Computed values

DFT (PBE) run on barium monosilicide [Cmcm], +1.5% biaxial strain in the (001) plane (remark: doubtful) finished: mean Fermi speed = 2.986 10⁵ m/s
DFT (PBEsol) run on GeSe, sheet, +1.6% biaxial strain in its plane finished: average nearest-neighbor distance ⟨dNN⟩ = 2.499 Å, vertical height h between the lowest and highest atoms = 2.607 Å, min. Ge–1NN distance = 2.499 Å, maximum first-shell bond length around germanium = 2.676 Å
MACE-MPA-0 (machine-learned potential) run on MgO₂Zn [P6̄m2] finished: bulk modulus K = 140 GPa
DFT (PBEsol) run on Ge₃Si [P6₃mc], -0.8% biaxial strain in the (0001) plane finished: lattice parameter along the a axis = 3.935 Å, c = 13.04 Å, density ρ = 4.674 g/cm3, average nearest-neighbor distance ⟨dNN⟩ = 2.407 Å, min. Si–1NN distance = 2.397 Å, maximum first-shell bond length around silicon = 2.406 Å
PET-OMat-S (machine-learned potential) run on Co₂Fe₃O₅ [R3̄m], -0.5% uniaxial strain along [0001] (remark: doubtful: it relaxed to a cell whose proportions differ from the given one's by over 8%) finished: V/N = 10.3 A^3/atom
rev-vdW-DF2 run on rhombohedral graphite (carbon) finished: elastic tensor component C44 = 5.54 GPa
DFT (PBEsol) run on B₂FeNi [Amm2], -0.5% biaxial strain in the (001) plane finished: net spin moment = 0.23 μB per atom
PBE0@PBE run on Mo₂S₂SeTe [P3m1], +2% uniaxial strain along [0001] finished: calculated direct gap Eg,dir = 1.777 eV
DFT (PBEsol) run on Au₂NiSn [Fm3̄m] finished: V/N = 16.5 A^3/atom
MACE-MPA-0 (machine-learned potential) run on NbO₆Zr₂ [P3̄m1] finished: lowest optical-branch frequency at the BZ center (negative for an imaginary mode) = 89.52 cm^-1
PBE+D3(BJ) run on Al₂PSb [P3m1], -2% uniaxial strain along [11-20] finished: calculated energy gap = 0.20 eV
SevenNet-l3i5 (machine-learned potential) run on layered perovskite MoO₄Sr₂ [I4/mmm], at 6 GPa finished: V/N = 14.4 A^3/atom
DFT (PBE) run on Ge₂Sb₂Se₂Te₃ [Cm], +4.5% biaxial strain in the (001) plane finished: V/N = 33.5 A^3/atom
MACE-MPA-0 (machine-learned potential) run on Heusler AlMn₂V [Fm3̄m] finished: bulk modulus K = 178 GPa
SevenNet-0 (machine-learned potential) run on CaO₆PbZr₂ [Pmm2] finished: ΔEf = -2.81 eV per atom
DFT (PBEsol) run on Au4C3 [R-3m] finished: DOS within ~0.2 eV of EF = 0.431 states/eV per atom
DFT (r2SCAN) run on HfS₂Se₂Sn, sheet finished: average nearest-neighbor distance ⟨dNN⟩ = 2.606 Å, vertical height h between the lowest and highest atoms = 3.210 Å, lattice parameter along the a axis = 3.729 Å, cell parameter along the b axis = 6.475 Å, mean distance between the hafnium site and the 6 closest atoms = 2.637 Å
DFT (PBE) run on lithium bismuthate [R3̄] finished: direction-averaged hole mass mh (harmonic mean) = 3.256 m₀, elastic tensor component C11 = 154.0 GPa, elastic tensor component C12 = 71.34 GPa, elastic tensor component C13 = 11.77 GPa, elastic tensor component C33 = 69.09 GPa
DFT (PBE) run on Ba₂O₆TiZr [P4/mmm], -1% biaxial strain in the (001) plane finished: lattice parameter along the a axis = 5.765 Å, c = 4.182 Å, density ρ = 6.091 g/cm3, average nearest-neighbor distance ⟨dNN⟩ = 2.191 Å, min. Ba–1NN distance = 2.882 Å, maximum first-shell bond length around barium = 2.921 Å
PET-OMAD-S+D3(BJ) (machine-learned potential) run on YSc4N5 [Immm] finished: GH = 160.9 GPa, modulus of elasticity (Hill average) = 381.5 GPa, Poisson's ratio (Voigt–Reuss–Hill average) = 0.185, longitudinal wave velocity of the polycrystalline aggregate = 9.228 km s⁻¹, vt (polycrystal) = 5.736 km s⁻¹, Debye temperature from elastic wave velocities = 833.9 K
rigid-ion Morse (force field) run on GeO₆Zr₂ [P3̄m1] finished: V/N = 10.4 A^3/atom
DFT (PBE) run on CdO₂Zn [P3m1] finished: bulk modulus K = 103 GPa
DFT (PBEsol) run on HfScW2Mo2 [Imm2] finished: DOS within ~0.2 eV of EF = 0.699 states/eV per atom
PET-OMAD-S (machine-learned potential) run on Y6ScGaN8 [R-3m] finished: ΔEf = -1.65 eV per atom
DFT (PBEsol) run on ceria (ceric oxide) [Fm3̄m] finished: lowest optical-branch frequency at the BZ center (negative for an imaginary mode) = 279.8 cm^-1, mean electronic dielectric constant ε∞ = 7.818, static refractive index n(0) averaged over directions = 2.796, linear birefringence (e-ray index minus o-ray index) = 0.000; vs experiment: electronic permittivity 5.31 (single crystal, transmissivity and reflectivity), refractive index 2.42 (at 589 nm)
DFT (PBEsol) run on tetragonal NbRu, +1% uniaxial strain along [110] finished: DOS within ~0.2 eV of EF = 1.157 states/eV per atom, mean Fermi speed = 4.642 10⁵ m/s, strain-induced change in total energy = 0.631 meV atom⁻¹, uniaxial stress (+ tensile, − compressive) = 1.671 GPa
PBE+U run on FeVO2F4 [P31] finished: largest atomic spin magnetic moment = 4.350 μ_B
MACE-MPA-0 (machine-learned potential) run on CuLi₂NbO₄ [P6̄m2] finished: ΔEf = -1.79 eV per atom
PET-OMat-S (machine-learned potential) run on CrO₈V₃ [C2/m] finished: bulk modulus K = 207 GPa
rev-vdW-DF2 run on cubic double perovskite strontium zinc tungstate, at 2 GPa finished: V/N = 12.6 A^3/atom; vs experiment: Sr2ZnWO6 (Fm-3m) at ambient pressure: volume 12.59 Å³/atom (diffraction)
DFT (PBE) run on GdSSe [P4/nmm] finished: net spin moment = 2.30 μB per atom
PET-OMat-S (machine-learned potential) run on AlHf₂NbO₈ [Cmm2] finished: bulk modulus K = 198 GPa